According to PET-OMAD-S (machine-learned potential), Pd2PtCo3O6 (space group C2/m) (+1.5% biaxial strain in the (010) plane) has a volume per atom of 10 Å³/atom.

At the LDA level, FeOCl-type TiNBr (+1.5% equibiaxial strain in (001)) shows a volume per atom of 17 Å³/atom. Measurements on unstrained TiNBr (Pmmn) find a volume of 18.26 Å³/atom (diffraction).

At the non-SCC DFTB (tight binding) level, stishovite (SiO2) (space group P42/mnm, tetragonal) (uniaxial strain ∥ [100]: +1.5%) shows a volume per atom of 8 Å³/atom. When unstrained SiO2 (P42/mnm) is measured, the volume is 7.75 Å³/atom (diffraction).

At the MEAM (force field) level, monoclinic CoCu (space group C2/m, monoclinic) shows a volume per atom of 12 Å³/atom.

At the PET-OMat-S (machine-learned potential) level, rhombohedral Co2Ni3Si10 (space group R-3m, rhombohedral) (uniaxial strain ∥ [0001]: +1.5%) shows a volume per atom of 13 Å³/atom.

According to GGA-PBEsol, monoclinic Ca3MnO4 (space group C2/m, monoclinic) (+0.5% equibiaxial strain in (010)) has a volume per atom of 13 Å³/atom.

According to GGA-PBE, YInH6O6 (space group P-6) has a volume per atom of 9 Å³/atom.

According to rVV10, monoclinic ordered GeS0.25Se0.5Te0.25 (space group Pm, monoclinic) (ordered Pm structure with 44% unlike-atom pairs) has a volume per atom of 26 Å³/atom.

According to PET-MAD-S 1.6 (machine-learned potential), YNbC2 (space group R-3m) has a volume per atom of 13 Å³/atom.

At the PET-OMat-S (machine-learned potential) level, rhombohedral MnWF6 (space group R-3, rhombohedral) shows a volume per atom of 17 Å³/atom.

At the GGA-PBEsol level, monoclinic In2GaAlS5O (space group Cm, monoclinic) (uniaxial strain ∥ [010]: -3.6%) shows a volume per atom of 19 Å³/atom.

According to SevenNet-0 (machine-learned potential), tetragonal ordered In0.8Al0.2P (space group I-4, tetragonal) has a volume per atom of 25 Å³/atom.

At the GGA-PBEsol level, orthorhombic ordered Ta0.25Nb0.75P (space group Pmm2, orthorhombic) shows a volume per atom of 16 Å³/atom.

According to SevenNet-l3i5 (machine-learned potential), trigonal TiMoCN (space group P3m1, trigonal) (uniaxial strain ∥ [0001]: +1%) has a volume per atom of 10 Å³/atom.

At the GGA-PBEsol level, orthorhombic HfWO5 (space group Pmm2, orthorhombic) (-1% equibiaxial strain in (001)) shows a volume per atom of 14 Å³/atom.

At the GGA-PBEsol level, orthorhombic HfZrVN3 (space group Imm2, orthorhombic) (-2% equibiaxial strain in (001)) shows a volume per atom of 10 Å³/atom.